First-principles data

Crystal; Symmetry; Case; Method; Remark; Result; lab value
BaAlIn3; I4mm, No. 107; -; PBEsol; -; resistivity ρ at 300 K 21.6 μΩ cm; -
β-Mg2P2O7; C2/m, No. 12; -; SCAN+rVV10; -; V/N 10.4 Å^3/atom; volume = 10.69 Å³/atom (diffraction)
Sn2GePb5; Pm, No. 6; -; PET-MAD-S 1.6 (machine-learned potential); without LO-TO splitting; highest phonon wavenumber at q = 0 (without LO–TO splitting) 179 cm^-1; -
MgHg2ZnTe4; P3m1, No. 156; [11-20], [0001] shear strain component = +2.25%; GW (G0W0 from r2SCAN); -; theoretical bandgap energy 0.84 eV; -
H-phase Ti2AlN; -; [0001], [11-20] shear strain component = +2.25%; optB88-vdW; -; theoretical bandgap energy 0.00 eV; unstrained Ti2AlN (MAX phase, P63/mmc): band gap = 0 eV (a metal, no gap)
Zr2PdSb3; P-4m2, No. 115; -; OFR2; -; V/N 22.1 Å^3/atom; -
Zr3PtSe8; P-3m1, No. 164; -; BEEF-vdW; -; V/N 27.1 Å^3/atom; -
A15 V3Sn; -; -; TM; -; DOS within ~0.4 eV of E_F 1.337 states/eV per atom; -
Ge2Si2C; R3m, No. 160; -; optB88-vdW; doubtful: it includes the strain energy of another functional's geometry; formation enthalpy 0.40 eV per atom; -
YSc4InN6; P-3m1, No. 164; -; r2SCAN-L; -; CBM effective mass 0.37 m₀; -
HfZnAl2; P4/mmm, No. 123; -; LDA; -; "DOS within ~0.2 eV of E_F 0.248 states/eV per atom; average v_F 8.289 10⁵ m/s; orientationally averaged unscreened plasma frequency 5.863 eV; unscreened plasma energy in the basal plane 5.731 eV; free-carrier plasma energy in the c direction 6.119 eV; product of resistivity and electron mean free path, averaged over directions 13.80 10⁻¹⁶ Ω m²"; -
Ag2ZnGeS4; Pc, No. 7; lattice fixed to that of Ag2ZnSiS4; PBEsol; -; minimum optical phonon frequency ω_min at the Γ point (imaginary modes negative) 31.85 cm^-1; -
LaFeGa5; P4/mmm; -; r²SCAN; "not the ground state; doubtful"; formation enthalpy -0.28 eV per atom; -
Ta2W2Ag; I4/mmm, No. 139; -; MACE-MPA-0 (machine-learned potential); doubtful: it relaxed to a cell whose proportions differ from the given one's by over 8%; formation enthalpy 0.20 eV per atom; -
Cu2HfAs2; P-3m1; -; PET-OMat-S (machine-learned potential); -; minimum optical phonon frequency ω_min at the Γ point (imaginary modes negative) 82.94 cm^-1; -
CuAu-ordered GaAlN2; -; -; HSE06; -; theoretical bandgap energy 4.18 eV; -
α-cristobalite SiO2; P41212; -; BKS (force field); -; V/N 13.2 Å^3/atom; volume = 14.27 Å³/atom (296 K, diffraction)
3R-LaCuO2; -; -; HSE06; -; V/N 18.1 Å^3/atom; volume = 18.10 Å³/atom (diffraction)
SnHgS2; P-3m1, No. 164; -; HSE06; -; theoretical E_g (direct) 1.030 eV; -
SrAl2C2; P-3m1, No. 164; -; PBEsol; -; V/N 13.9 Å^3/atom; -
Tl2SBr2Cl4; I4/mmm, No. 139; -; PBEsol; -; "reciprocal of the direction-averaged inverse hole effective mass 1.160 m₀; G_H 9.88 GPa; isotropic Young's modulus in the Voigt–Reuss–Hill (VRH) scheme 25.50 GPa; highest zone-center phonon frequency of the computed cell 335.1 cm^-1; ν_H 0.290; polycrystalline longitudinal elastic wave velocity v_l 2.519 km/s"; -
W8Hg; I4/mmm, No. 139; lattice fixed to that of Ta8Hg; PET-MAD-S 1.6 (machine-learned potential); without LO-TO splitting; highest phonon wavenumber at q = 0 (without LO–TO splitting) 207 cm^-1; -
VO2(R); -; +1% [110] uniaxial strain; HSE06; -; magnetic moment 0.33 μ_B/atom; -
Tl2Ga2S3Te; P3m1, No. 156; -; HSE06+D3(BJ); -; V/N 25.6 Å^3/atom; -
Ta4CN3; P2/m, No. 10; -; BEEF-vdW; -; V/N 10.9 Å^3/atom; -
BaSr2CaS4; Cmmm, No. 65; -; r²SCAN; -; V/N 27.7 Å^3/atom; -
Ba2NiCuAs2; P-6m2; on the lattice of Ba2NiAuAs2; r2SCAN+rVV10; -; magnetic moment 0.05 μ_B/atom; -
ZrAuZn2; P4/mmm; -; r²SCAN; -; "product of resistivity and electron mean free path in the ab plane 7.174 10⁻¹⁶ Ω m²; ρλ figure of merit for c-axis transport 15.19 10⁻¹⁶ Ω m²"; -
LiCuSc2Se4; I-42m, No. 121; -; r²SCAN; -; CBM effective mass 1.33 m₀; -
CuSiP2; P-4m2; -; PET-OMat-S (machine-learned potential); -; "G_H 39.85 GPa; isotropic Young's modulus in the Voigt–Reuss–Hill (VRH) scheme 104.5 GPa; elastic stiffness coefficient c11 139.0 GPa; elastic stiffness coefficient c12 53.55 GPa; elastic stiffness coefficient c13 73.38 GPa; elastic stiffness coefficient c33 155.2 GPa"; -
AuBiOSe; P4/nmm, No. 129; -; r2SCAN+D3(BJ); -; CBM effective mass 0.22 m₀; -
TiPtSi; P-62m, No. 189; -; HSE06; -; theoretical bandgap energy 0.00 eV; -